Q: What does DFT (LDA) give for NiAs-type chromium monotelluride (-1.2% biaxial strain parallel to (11$\bar{2}$0))?
A: The computed band gap is 0.0 eV.
Experimentally, unstrained CrTe (B8_1 (NiAs type), P63/mmc) has a band gap of 0 eV (metallic, no gap).

Q: What does hybrid DFT (HSE06) give for Ti$_{2}$ZrSr$_{3}$O$_{9}$ (P$\bar{3}$m1)?
A: The computed band gap is 3.7 eV.

Q: What does PBE+D3 give for LiHZnP$_{2}$O$_{7}$ (P$\bar{1}$)?
A: The computed band gap is 4.5 eV.

Task: estimate the GW (G₀W₀@PBE) result for Ge2SSe (Pmn21) (+1.2% shear strain between [100] and [001]).
Answer: computed band gap 1.4 eV
In the lab, unstrained Ge2SSe (alloy, Pnma) shows a band gap of 1.28 eV (optical absorption).

Task: estimate the HSE06@PBE result for Mg$_{2}$SSe (R$\bar{3}$m) (-2.4% biaxial strain parallel to (11$\bar{2}$0)).
Answer: computed band gap 2.8 eV

Q: What does HSE06@PBE give for NbLi$_{4}$KO$_{5}$ (P$\bar{1}$) (+3% biaxial strain parallel to (001))?
A: The computed band gap is 6.0 eV.

Q: What does DFT-PBEsol give for Ge$_{2}$Si$_{3}$ (R3m) (+3% (0001) biaxial strain, out-of-plane dimension fixed)?
A: The computed band gap is 0.3 eV.

Q: What does HSE06@PBE give for Mg$_{2}$KRbF$_{6}$ (P4/mmm) (-1.6% biaxial strain parallel to (001))?
A: The computed band gap is 9.7 eV.